DFT results

DFT-PBE run on Sr2NiMoO6 in Fm-3m, #225, under 4.5 GPa finished: volume = 12.1 Å³ per atom [experiment: Sr2NiMoO6 (I4/m) at ambient pressure: volume = 12.16 Å³/atom (diffraction)]
DFT-PBE run on rock-salt CdO, under 8 GPa finished: volume = 12.9 Å³ per atom [experiment: CdO (Fm-3m) at ambient pressure: volume = 12.94 Å³/atom (diffraction)]